At the r2SCAN level, AlBSb2 (space group R3m) shows a unit-cell edge length a of 4.033 Å, a lattice parameter c of 40.42 Å, a theoretical density of 4.923 g cm⁻³, a mean NN distance of 2.412 Å, a minimum distance from Sb to its nearest neighbors of 2.278 Å and a longest center-to-vertex distance in the Sb coordination polyhedron of 2.677 Å.
At the HSE06 level, AlIn₂P₂As (space group P3m1) (-1.6% equibiaxial strain in (0001)) shows a unit-cell edge length a of 4.046 Å, a lattice parameter c of 20.41 Å, a theoretical density of 4.517 g cm⁻³, a mean NN distance of 2.471 Å, a minimum distance from P to its nearest neighbors of 2.356 Å and a longest center-to-vertex distance in the P coordination polyhedron of 2.559 Å.
According to PBEsol, SnNi₂Pd₂Ge (space group C2/m) has a unit-cell edge length a of 13.44 Å, a unit-cell parameter b of 5.156 Å, a lattice parameter c of 5.300 Å, a theoretical density of 9.979 g cm⁻³, a mean NN distance of 2.440 Å and a β angle of the conventional unit cell of 109.1 degrees.
According to r2SCAN, Au₄PtSc₅ (space group P4/mmm) has a unit-cell edge length a of 3.367 Å, a lattice parameter c of 16.84 Å, a theoretical density of 10.50 g cm⁻³ and a mean NN distance of 2.906 Å.
At the r2SCAN level, CoAgAl2 (space group Fm-3m) shows a unit-cell edge length a of 6.011 Å, a theoretical density of 6.751 g cm⁻³, a mean NN distance of 2.603 Å, a minimum distance from Al to its nearest neighbors of 2.603 Å and a longest center-to-vertex distance in the Al coordination polyhedron of 2.603 Å.
According to rev-vdW-DF2, PtSnVSe₆ (space group P3m1) has a unit-cell edge length a of 3.721 Å, a lattice parameter c of 16.91 Å, a theoretical density of 6.871 g cm⁻³ and a mean NN distance of 2.596 Å.
At the r2SCAN level, Ca₃La₆BC₂Sn₃ (space group C2/m) shows a unit-cell edge length a of 12.63 Å, a unit-cell parameter b of 7.381 Å, a lattice parameter c of 8.981 Å, a theoretical density of 5.334 g cm⁻³, a mean NN distance of 2.777 Å and a β angle of the conventional unit cell of 90.88 degrees.
At the r2SCAN level, A15 V₃Si (space group Pm-3n) (+0.75% strain applied along the [111] axis) shows a unit-cell edge length a of 4.686 Å, a theoretical density of 5.841 g cm⁻³, a mean NN distance of 2.412 Å, a minimum distance from Si to its nearest neighbors of 2.619 Å, a longest center-to-vertex distance in the Si coordination polyhedron of 2.620 Å and an average transverse strain of -0.272 %. Experiment gives unstrained V3Si (Pm-3n) a = 4.712 Å and a density of 5.74 g/cm³ (specific gravity).
At the PBEsol level, BaFe2Se4 (space group I4/m) (remark: not the ground state) shows a unit-cell edge length a of 7.764 Å, a lattice parameter c of 5.177 Å, a theoretical density of 6.012 g cm⁻³, a mean NN distance of 2.408 Å, a minimum distance from Se to its nearest neighbors of 2.247 Å and a longest center-to-vertex distance in the Se coordination polyhedron of 2.247 Å. As measured, it has a = 8.015, c = 5.494 Å (295 K, powder X-ray diffraction).
According to HSE06, Zn₄S₂SeTe (space group Pm) (-2.4% equibiaxial strain in (001)) has a unit-cell edge length a of 6.423 Å, a unit-cell parameter b of 3.915 Å, a lattice parameter c of 7.082 Å, a theoretical density of 4.962 g cm⁻³, a mean NN distance of 2.378 Å and a minimum distance from Se to its nearest neighbors of 2.409 Å.
According to r2SCAN, WTa₃S₆ (space group R3) has a unit-cell edge length a of 5.772 Å, a lattice parameter c of 18.29 Å, a theoretical density of 8.675 g cm⁻³, a mean NN distance of 2.439 Å, a minimum distance from S to its nearest neighbors of 2.419 Å and a longest center-to-vertex distance in the S coordination polyhedron of 2.506 Å.
At the HSE06 level, MnPb₄Se₂Te₃ (space group I4mm) (remark: not the ground state) shows a unit-cell edge length a of 4.451 Å, a lattice parameter c of 31.31 Å, a theoretical density of 7.625 g cm⁻³, a mean NN distance of 2.976 Å, a minimum distance from Mn to its nearest neighbors of 2.648 Å and a longest center-to-vertex distance in the Mn coordination polyhedron of 3.156 Å.
At the r2SCAN level, AlPd₇ (space group I4/mmm) (+0.8% equibiaxial strain in (001)) shows a unit-cell edge length a of 3.919 Å, a lattice parameter c of 15.41 Å, a theoretical density of 10.83 g cm⁻³, a mean NN distance of 2.719 Å, a minimum distance from Pd to its nearest neighbors of 2.701 Å and a longest center-to-vertex distance in the Pd coordination polyhedron of 2.807 Å.
At the r²SCAN+D3(BJ) level, W₂TaS₂Se₄ (space group P3m1) (pressure: 2 GPa) shows a unit-cell edge length a of 3.285 Å, a lattice parameter c of 19.11 Å, a theoretical density of 8.634 g cm⁻³, a mean NN distance of 2.498 Å, a minimum distance from S to its nearest neighbors of 2.452 Å and a longest center-to-vertex distance in the S coordination polyhedron of 2.456 Å.
According to r2SCAN, VMnCsF₆ (space group P312) has a unit-cell edge length a of 5.517 Å, a lattice parameter c of 6.380 Å, a theoretical density of 3.483 g cm⁻³ and a mean NN distance of 2.087 Å.
At the HSE06+D3 level, SbOBr (space group P4/nmm) (+4.5% equibiaxial strain in (001)) shows a unit-cell edge length a of 3.945 Å, a lattice parameter c of 8.059 Å, a theoretical density of 5.762 g cm⁻³, a mean NN distance of 2.573 Å, a minimum distance from Br to its nearest neighbors of 3.160 Å and a longest center-to-vertex distance in the Br coordination polyhedron of 3.284 Å.